Calculated properties

Compound, Space group, System, Functional, Cell volume per atom [Å³/atom], experiment
Y₃Ni₄Ge₄, Immm, -, r²SCAN+rVV10, 16.5, -
NiPdSn₂, P2₁/m, -, r2SCAN, 17.7, -
GaAlN2, Cm, -, PET-MAD-S 1.6 (machine-learned potential), 10.9, -
ZrTeSe₄, C2/m, +3% biaxial strain in the (100) plane, rev-vdW-DF2, 27.5, -
GeSiO₄, Fdd2, +1.5% uniaxial strain along [001], r2SCAN, 15.0, -
Mg₂SnSi₂O₈, C2/m, -, PBEsol, 10.2, -
Rb₃ClBr₂, P3̄m1, -, HSEsol+SOC, 38.3, -
CdIn₂SiO₆, R3, R3 order with 38% unlike pairs, HSE06, 11.1, -
In2BSbAs2, Imm2, +0.5% uniaxial strain along [100], PBEsol, 24.6, -
MgCu2-type ZrFe₂, -, -, PBEsol, 13.8, volume = 14.83 Å³/atom (diffraction)
C9H5N, P-1, at 1 GPa, r²SCAN+rVV10, 9.9, "C9H5N (P-1) at ambient pressure: volume = 11.57 Å³/atom (173 K, diffraction)"
TaCuGa₂, P4/mmm, -, PBEsol, 14.5, -
Ge₂N₂O, Cmc2₁, -, r2SCAN, 13.8, volume = 13.68 Å³/atom (diffraction)
In₇N₂PAs₄, Imm2, at 3 GPa, PBEsol, 22.7, -
NiNb, Pm3̄m, -, OFR2, 14.1, -
YNi₂Ge, P6₃/mmc, -, PBEsol, 15.7, -